Computed values

Task: estimate the v2-sregTM result for URb2Br6 [Fm-3m] ((001) in-plane biaxial strain of +1.5%).
Answer: largest spin moment on one atom 2.107 μB

Q: What does DFT-r2SCAN give for NiY2O4 [Cmce]?
A: The largest spin moment on one atom is 1.570 μB.

Q: What does DFT-HSE06 give for CrCsTe2 [R3m] ((0001) in-plane biaxial strain of -0.5%)?
A: The largest spin moment on one atom is 3.344 μB.

Task: estimate the DFT-HSE06 result for Ga2MoNaF6 [Fm-3m].
Answer: largest spin moment on one atom 2.590 μB

Q: What does DFT-r2SCAN give for FeBi2PbO6 [R3] (R3 order with 29% unlike pairs)?
A: The largest spin moment on one atom is 3.937 μB and the energy relative to the R3 order with 100% unlike pairs is -5.143 meV/atom.

Q: What does mBJ give for Sr2NiWO6 [I4/m] (+1% uniaxial strain along [001])?
A: The largest spin moment on one atom is 1.802 μB.
Experiment gives Sr2NiWO6 (I4/m) an ordered moment of 1.9 μB (for Ni, give or take 0.2, at 1.5 K, by neutron diffraction, on a powder).

Task: estimate the AM05 result for Sr2MnGe2OS6 [P-421m] (spins ferromagnetic).
Answer: largest spin moment on one atom 4.456 μB

Task: estimate the MN15-L result for IrCsF6 [R-3m].
Answer: largest spin moment on one atom 1.486 μB

Q: What does DFT-HSE06 give for LaNi2S4 [I41/a] (spins ferromagnetic)?
A: The largest spin moment on one atom is 0.547 μB.

Q: What does DFT-HSE06 give for CuP2CrSe6 [C2]?
A: The largest spin moment on one atom is 3.140 μB.

Q: What does SCAN+rVV10 give for GaNiTlF6 [P312]?
A: The largest spin moment on one atom is 1.761 μB.

Q: What does DFT-r2SCAN give for SrAcFeO4 [I4mm] (spins up-up-down)?
A: The largest spin moment on one atom is 3.972 μB.